Computed values

* ScGaAlInO6 (R3, No. 146), -0.75% uniaxial strain along [0001]: SevenNet-0+D3(BJ) (machine-learned potential) (remark: without LO-TO splitting) highest Γ-point phonon frequency 658 cm^-1
* GeSi3 (R3m, No. 160), at 4 GPa: GFN1-xTB (tight binding) (remark: without LO-TO splitting) highest Γ-point phonon frequency 479 cm^-1 [expt.: Si0.75Ge0.25 (diamond-type random alloy, Fd-3m): highest zone-centre phonon = 502 cm⁻¹ (film, 300 K, Raman scattering)]
* Cu2GaBTe4 (I-4, No. 82): PET-OMAD-S (machine-learned potential) (remark: without LO-TO splitting) highest Γ-point phonon frequency 496 cm^-1
* Na2MgSn (P6_3/mmc, No. 194), +3% biaxial strain in the (0001) plane, other dimensions held: PET-OMat-S (machine-learned potential) (remark: without LO-TO splitting) highest Γ-point phonon frequency 200 cm^-1